| compound | symmetry | system | method | remark | result | experiment |
|---|---|---|---|---|---|---|
| trigonal Li2CeI6 | P-31m, trigonal | - | HSE | - | calculated band gap Eg 1.81 eV | - |
| trigonal Cr2ZrO8 | P-3m1, trigonal | - | r²SCAN+U | - | total magnetic moment per atom 0.00 μB per atom | - |
| hexagonal EuF2 | P63/mmc, hexagonal | - | r²SCAN | - | enthalpy of formation -3.97 eV per atom | EuF2 (Fm-3m): formation enthalpy -4.104 eV/atom |
| trigonal SrRuNbO6 | P-31m, trigonal | - | r²SCAN | - | total magnetic moment per atom 0.00 μB per atom | - |
| triclinic Pb8BeMn8O11(BO3)7 | P1, triclinic | - | r²SCAN+U | - | enthalpy of formation -2.11 eV per atom | - |
| orthorhombic La2NCl3 | Ibam, orthorhombic | - | GGA-PBE | - | mean atomic volume 25.1 Å^3/atom | - |
| CoHfF6 | P21/c | - | r²SCAN+U | - | total magnetic moment per atom 0.00 μB per atom | - |
| cubic Ni2AlGe | Fm-3m, cubic | - | GGA-PBE | - | enthalpy of formation -0.37 eV per atom | - |
| Ra3FeRuO7 | I4mm | - | r²SCAN | the magnetic order is undecided | total magnetic moment per atom 0.00 μB per atom | - |
| rock-salt MnO | - | start: HSE06 | spin-polarised G₀W₀@HSE06 | - | height of the lowest empty d state above the conduction band bottom from one-shot GW on top of HSE06 1.94 eV | - |
| rhombohedral TlBiHf2O6 | R3, rhombohedral | - | r²SCANh | - | mean atomic volume 14.5 Å^3/atom | - |
| Na5GaS4 | P-421c | - | r²SCAN | - | calculated lowest direct bandgap 3.08 eV | - |
| Na4Cu4Se3S | P-6m2 | - | r²SCAN | - | optical dielectric constant calculated with r2SCAN 7.44 | - |
| tetragonal ordered BiOI0.5Br0.5 | P4/nmm, tetragonal | - | HSE06+D3 | - | mean atomic volume 21.6 Å^3/atom | - |
| trigonal RbBaAlF6 | P3m1, trigonal | - | HSE | - | total magnetic moment per atom 0.00 μB per atom | - |
| beta-tin Si | I41/amd, tetragonal | - | r²SCAN | - | mass per unit volume 3.06 g/cc; energy relative to competing phases 427 meV per atom; atomisation energy per atom 4.24 eV per atom; electronic DOS g(EF) 0.33 per eV per atom | Si (diamond, Fd-3m): cohesive energy 4.66 eV per atom (0 K); Si (phase not stated): density 2.33 g/cm³ (p+ diffused layer) |
| monoclinic ordered Na0.5Li0.5SrF3 | P21/c, monoclinic | - | HSE | - | calculated lowest direct bandgap 9.38 eV | - |
| rhombohedral AgWF7 | R3, rhombohedral | - | r²SCAN+rVV10 | - | enthalpy of formation -2.52 eV per atom | - |
| monoclinic TlV4O10 | C2/m, monoclinic | - | r²SCAN | - | mean atomic volume 13.5 Å^3/atom | volume 13.49 Å³/atom (diffraction) |
| KSi2O4(OH) | P212121 | - | evGW0 from r²SCAN | - | smallest direct gap from eigenvalue self-consistent GW0 9.18 eV | - |
| hexagonal ScNb3O6 | P6322, hexagonal | - | GGA-PBE | - | mean atomic volume 12.1 Å^3/atom | - |
| Ruddlesden–Popper Sr4Ti3O10 | - | - | r²SCAN | - | enthalpy of formation -3.41 eV per atom | - |
| trigonal Ni2SeBr2 | P-3m1, trigonal | - | HSE06+D3 | - | calculated band gap Eg 2.30 eV | - |
| rhombohedral MgSiF6 | R-3, rhombohedral | - | r²SCAN0 | - | calculated lowest direct bandgap 11.91 eV; mass per unit volume 3.10 g/cc; energy relative to competing phases -72 meV per atom | - |